First-principles data

Compound & Symmetry & Case & measured & Theory & Remark & Result \\
\hline
orthorhombic HgYCsSe$_{3}$ & Cmcm, orthorhombic & - & a = 4.223, b = 15.839, c = 10.997 Å (153 K, diffraction, on the paper's own axes) & DFT-PBE & - & a-axis length 4.301 Å; b 16.374 Å; c-axis lattice parameter 11.164 Å \\
demicheleite-(Cl) (BiSCl) & - & cell and ions relaxed in r2SCAN+rVV10 & band gap = 1.89 eV (SbSI type) & r2SCAN0 & - & theoretical direct band gap 3.53 eV \\
orthorhombic PtLa & Cmcm, orthorhombic & - & - & DFT-HSE06 & - & V/N 25.3 Å3/atom \\
zinc-blende InAs & F-43m & - & zone-centre TO phonon = 6.57 THz (cubic) & r2SCANh & - & TO phonon frequency at Γ 214 1/cm \\
rock-salt NaI & - & cell and ions relaxed in r2SCAN+rVV10 & bulk modulus = 14.5 GPa & RPA & - & B$_{0}$ 19 GPa \\
perovskite GaNdO$_{3}$ & - & - & - & DFT-r2SCAN & - & maximum phonon frequency at Γ with the non-analytical term correction 700 1/cm \\
orthorhombic Th$_{2}$S$_{3}$ & Pnma, orthorhombic & - & a = 10.99, b = 3.96, c = 10.85 Å (diffraction, on the paper's own axes) & DFT-r2SCAN & - & a-axis length 10.877 Å; b 3.932 Å; c-axis lattice parameter 10.982 Å \\
monoclinic Ti$_{6}$Na$_{2}$O$_{13}$ & C2/m, monoclinic & - & formation enthalpy = -6320 kJ/mol (powder, 298.15 K, hydrofluoric acid solution calorimetry) & DFT-HSE06 & - & formation energy -3.04 eV per atom \\
Re2O7 & P212121 & - & volume = 14.38 Å³/atom (diffraction) & r2SCAN+D4 & - & V/N 14.2 Å3/atom \\
rhombohedral PtTe & R$\bar{3}$m, rhombohedral & - & - & DFT-r2SCAN & - & longitudinal sound velocity 2.79 km/s; transverse sound velocity 1.48 km/s; θ$_{Debye}$ 165 K \\
Be2SiO4 & R-3 & - & shear modulus = 98.9 GPa (phenacite, single crystal, 298 K, isotropic average), C11 = 341.9 GPa, C12 = 148 GPa, C13 = 136 GPa (phenacite, single crystal, 298 K) & DFT-r2SCAN & - & isotropic shear modulus 104 GPa; isotropic Young's modulus 264 GPa; polycrystalline Poisson's ratio ν 0.269; C$_{11}$ 334 GPa; C$_{12}$ 140 GPa; C$_{13}$ 91.0 GPa \\
TaCl3 & C2/m & - & - & optB86b-vdW & - & a-axis length 6.138 Å; b 9.807 Å; c-axis lattice parameter 6.364 Å; angle β between lattice vectors a and c 106.45 ° \\
hexagonal Na$_{3}$Sb & P6$_{3}$/mmc, hexagonal & - & formation enthalpy = -219.5 kJ/mol (298 K) & r2SCAN0 & - & formation energy -0.62 eV per atom \\
ceria (CeO2) & Fm-3m & - & formation enthalpy = -260.2 kcal/mol (fluorite, 298 K) & PBE+D3 & - & formation energy -3.48 eV per atom \\
Cu2CdSiS4 & Pmn21 & - & band gap = 2.45 eV (orthorhombic) & r2SCAN-L & - & theoretical direct band gap 1.20 eV \\
orthorhombic SbF$_{3}$ & Ama2, orthorhombic & - & volume = 16.76 Å³/atom (diffraction) & DFT (LDA) & - & V/N 14.3 Å3/atom \\
rock-salt NbC & Fm$\bar{3}$m, cubic & - & zone-centre TO phonon = 17 THz (zone-centre optical mode, TO and LO not distinguished) & r2SCANh & - & TO phonon frequency at Γ 522 1/cm \\
α-Na2B4O7 & P-1 & - & - & B3LYP & - & theoretical band-gap energy 6.57 eV \\
spinel In$_{2}$CdO$_{4}$ & - & - & a = 9.167 Å (spinel) & rev-vdW-DF2 & - & a-axis length 9.251 Å \\
PbB4O7 & Pmn21 & - & - & r2SCAN+rVV10 & - & atomization energy per atom 6.50 eV per atom \\
pyrophanite (TiMnO$_{3}$) & - & - & highest zone-centre phonon = 684 cm⁻¹ (ilmenite, ceramic, 300 K, Raman spectroscopy) & PBE0 & without LO-TO splitting & ω$_{max}$(Γ) 702 1/cm \\
orthorhombic Ti$_{4}$BaO$_{9}$ & Pmmn, orthorhombic & - & - & r2SCAN+rVV10 & - & V/N 12.3 Å3/atom \\
Bi2Ge3O9 & P63/m & - & a = 7.006, c = 9.786 Å (diffraction) & vdW-DF2 & - & a-axis length 7.177 Å; c-axis lattice parameter 10.298 Å \\
cotunnite-type SrH$_{2}$ & Pnma, orthorhombic & - & a = 6.361, b = 3.857, c = 7.303 Å (293 K, diffraction, on the paper's own axes) & revPBE & - & a-axis length 6.444 Å; b 3.902 Å; c-axis lattice parameter 7.370 Å \\